Simulation summary

[DFT (r2SCAN)] VTiWSi6 (P2): DOS near E_F (about ±0.2 eV) = 0.374 states/eV per atom
[AM05] HfMoSn2S8 (C2/m): DOS near E_F (about ±0.4 eV) = 0.459 states/eV per atom
[GAM] CGe₄Sn (P3m1): DOS near E_F (about ±0.2 eV) = 0.172 states/eV per atom
[DFT (PBEsol)] trigonal BaSi₂ (P-3m1), -0.75% biaxial strain in the (11-20) plane (remark: doubtful): direction-averaged ρλ = 19.98 10⁻¹⁶ Ω m²
[DFT (PBEsol)] TaTe₄ (P4/mcc), +0.8% uniaxial strain along [001]: mean atomic volume = 28.9 Å³ per atom; vs experimental value: unstrained TaTe4 (P4cc): volume = 28.89 Å³/atom (diffraction)
[hybrid DFT (HSE06)] Br₄Cl₂HfRb₂ (C2/m): calculated energy band gap = 4.40 eV
[DSH] wurtzite MgS (P6₃mc): calculated energy band gap = 5.47 eV
[DFT (r2SCAN)] InAl3Sb4 (P-43m), at 1 GPa: lowest optical phonon frequency at Γ (imaginary shown as negative) = 52.57 cm⁻¹, direction-averaged lattice contribution to the thermal conductivity at room temperature = 21.91 W/mK, κ_l,avg (300 K, no isotope scattering) = 22.19 W/mK
[PET-OMAD-S (machine-learned potential)] Zr4Nb4Al3Ga (Amm2): mean atomic volume = 19.0 Å³ per atom
[vdW-DF3-opt1] Ta2Ni (Fmmm): DOS near E_F (about ±0.2 eV) = 0.828 states/eV per atom, Fermi velocity averaged over the Fermi surface = 4.230 10⁵ m/s
[rigid-ion Morse (force field)] rock salt BaO, +2.4% uniaxial strain along [001], other dimensions held: strain energy = 4.668 meV per atom, axial stress under uniaxial loading (tensile positive) = 2.848 GPa
[DFT (PBEsol)] Hf₂InN (P6₃/mmc): mean atomic volume = 16.4 Å³ per atom
[hybrid DFT (HSE06)] CaPd₂ (Imma): mean atomic volume = 20.4 Å³ per atom
[r2SCAN+D3(BJ)-ATM] HfO₂ (Pmn2₁), +3.38% shear strain between [100] and [010]: strain energy = 3.691 meV per atom, stress in shear = 3.131 GPa
[DFT (PBEsol)] AgAu₂Ga₂ (P-3m1): mean atomic volume = 18.3 Å³ per atom
[WC] half-Heusler RhSbTi: calculated energy band gap = 0.74 eV
[DFT-LDA] AsGa₂InN₂ (Imm2): DOS near E_F (about ±0.2 eV) = 0.130 states/eV per atom
[DFT (PBEsol)] Ag₂CdTe₄V (I-42m), -1.5% uniaxial strain along [001], other dimensions held: calculated energy band gap = 0.00 eV
[HSE06+D3] 2H-S₂Sn (P-3m1): mean atomic volume = 23.4 Å³ per atom
[DFT (PBEsol)] Cl₃RbV (P6₃/mmc) (remark: not the ground state): lowest optical phonon frequency at Γ (imaginary shown as negative) = 38.50 cm⁻¹
[SevenNet-l3i5 (machine-learned potential)] Ge₂MoSi₂Ti (Amm2) (remark: without LO-TO splitting): top zone-centre optical mode = 366 cm⁻¹
[hybrid DFT (HSE06)] LuNa2GaS4 (I-4): calculated energy band gap = 4.21 eV
[DSH] BaMo₂O₈Sr (Pm), +1.6% biaxial strain in the (100) plane: calculated minimum direct band gap = 7.596 eV; vs experimental value: BaMo2O8Sr (alloy, I41/a): band gap = 4.71 eV (nanostructure, UV-visible absorption)
[DFT (PBEsol)] ordered K₀.₇₅Rb₀.₂₅I (Cmmm): total (electronic + ionic) dielectric constant = 5.5